Computed values

1. triclinic I<sub>8</sub>Br<sub>3</sub>Cl (P1): optB86b-vdW mean electron mass 0.78 m_e
2. monoclinic Ge<sub>5</sub>STe<sub>4</sub> (C2/m): SevenNet-l3i5 (machine-learned potential) bulk modulus 48 GPa
3. monoclinic AgHfPO<sub>5</sub> (C2/c): PBEsol mean electron mass 0.52 m_e
4. Fe4SbAs (Imma): SevenNet-l3i5 (machine-learned potential) (remark: doubtful: it relaxed to a cell whose proportions differ from the given one's by over 8%) volume 14.6 Å³/atom
5. AuAsCO (P21/m): rVV10 (remark: without LO-TO splitting) top optical phonon 1898 cm-1
6. L12 MnPt3 (Pm-3m), +2% biaxial strain in the (111) plane: HSE06 net moment 1.28 μB/atom; vs experiment: unstrained MnPt3 (Pm-3m): saturation moment per atom 1.01 μB
7. orthorhombic barium lead oxide BaPb<sub>2</sub>O<sub>3</sub> (Imma), lattice fixed to that of BaSn<sub>2</sub>O<sub>3</sub>: HSE06 mean distance to the nearest neighbour 2.245 Å, mean distance from the Pb site to its 3 nearest neighbours 2.181 Å
8. cubic PtPdNi<sub>4</sub> intermetallic (F-43m): AM05 density of states within about 0.4 eV of the Fermi level 1.697 states/eV per atom, spin polarisation near the Fermi level -53.36 %, largest spin moment on one atom 0.666 μB
9. orthorhombic potassium tantalum niobium oxide K<sub>2</sub>TaNbO<sub>6</sub> (Imm2): HISS calculated band gap 4.15 eV; vs experiment: KTa0.5Nb0.5O3 (alloy): band gap 3.6 eV
10. orthorhombic SnGe<sub>4</sub>Si (Imm2), at p = 3 GPa: GFN1-xTB (tight binding) (remark: without LO-TO splitting) top optical phonon 359 cm-1
11. tetragonal LuRuIrGa<sub>2</sub> intermetallic (I-4m2): r2SCAN density 11.58 g/cm³, mean distance to the nearest neighbour 2.581 Å, lattice constant a 4.310 Å, lattice constant c 9.379 Å, mean distance from the Lu site to its 18 nearest neighbours 3.260 Å
12. orthorhombic Cu<sub>2</sub>SiS<sub>3</sub> (Imm2): r2SCAN+rVV10 (remark: doubtful) hole mass (harmonic mean over directions) 1.179 m_e
13. hexagonal lanthanum copper antimonide LaCuSb (P-6m2): r2SCAN volume 24.9 Å³/atom
14. cubic LiLuPtSn intermetallic (F-43m): HSE06 energy of formation -1.05 eV/atom
15. half-Heusler ScAuPb: r2SCAN (remark: doubtful) calculated smallest direct gap 0.274 eV
16. monoclinic K<sub>5</sub>H<sub>4</sub>F (C2/m): r2SCAN lowest optical phonon at the zone centre (negative if imaginary) 77.00 cm⁻¹
17. rhombohedral SnGe<sub>8</sub>C (R3m): GFN1-xTB (tight binding) volume 22.7 Å³/atom
18. orthorhombic LiPr<sub>2</sub>S<sub>3</sub>H (Immm): MACE-MPA-0 (machine-learned potential) shear modulus (Hill average) 42.69 GPa, Young's modulus (Hill average) 108.1 GPa, Poisson's ratio (Hill average) 0.267, longitudinal speed of sound in a polycrystal 5.291 km/s, transverse speed of sound in a polycrystal 2.985 km/s, elastic Debye temperature 369.8 K
19. chalcopyrite AgGaSe<sub>2</sub> (I-42d): optB88-vdW calculated smallest direct gap 0.325 eV; vs experiment: band gap 1.8 eV (chalcopyrite, 298 K)
20. tetragonal magnesium zinc selenide Mg<sub>3</sub>ZnSe<sub>4</sub> (I-42m): WC calculated smallest direct gap 2.120 eV
21. cubic GeSi<sub>7</sub> (P-43m), under uniaxial strain of +1.2% in the [111] direction: r2SCAN volume 20.6 Å³/atom
22. orthorhombic Cd<sub>2</sub>HgZnTe<sub>2</sub>SeS (Pmm2): HSE06 volume 29.5 Å³/atom
23. cubic gold silicide Au<sub>2</sub>Si (Fm-3m): PBEsol density of states within about 0.2 eV of the Fermi level 0.360 states/eV per atom, mean Fermi velocity 11.62 10⁵ m/s
24. ZnMn2Y (#160): AM05 density of states within about 0.2 eV of the Fermi level 0.830 states/eV per atom, mean Fermi velocity 2.427 10⁵ m/s, largest spin moment on one atom 0.067 μB
25. hexagonal InGaO<sub>3</sub>, (11-20) biaxial strain, ε<sub>∥</sub> = +1.6%, ε<sub>⊥</sub> = 0: HSE06 calculated band gap 2.97 eV; vs experiment: unstrained InGaO3 (β-Ga2O3 type, C2/m): band gap 3.3 eV (approximate)
26. WZ InP, (11-20) biaxial strain, ε = -0.8%: r2SCAN volume 25.5 Å³/atom; vs experiment: unstrained InP (F-43m): volume 25.03 Å³/atom (diffraction)
27. BaCuTe2 (I-4m2): r2SCAN resistivity times mean free path, ρλ (mean over directions) 26.43 10⁻¹⁶ Ω m², resistivity times mean free path, ρλ (in the basal plane) 36.52 10⁻¹⁶ Ω m², resistivity times mean free path, ρλ (along c) 17.03 10⁻¹⁶ Ω m², Poisson's ratio (Hill average) 0.305, longitudinal speed of sound in a polycrystal 3.397 km/s, transverse speed of sound in a polycrystal 1.801 km/s
28. HfZrS2Se2 (Cm), +2% uniaxial strain along [010]: r2SCAN+D3(BJ) energy relative to the unstrained cell 3.654 meV/atom, uniaxial stress, positive in tension 2.413 GPa
29. orthorhombic cadmium zinc selenide Cd<sub>3</sub>ZnSe<sub>4</sub> (Amm2): PET-OMat-S (machine-learned potential) (remark: without LO-TO splitting) top optical phonon 183 cm-1
30. monoclinic La<sub>2</sub>YLuPSbBi<sub>2</sub> (Pm): BEEF-vdW density of states within about 0.4 eV of the Fermi level 0.226 states/eV per atom
31. trigonal magnesium zinc arsenide MgZn<sub>2</sub>As<sub>2</sub> (P-3m1): HSE06 volume 19.3 Å³/atom
32. InAlS2 (Pnma): PBEsol volume 23.0 Å³/atom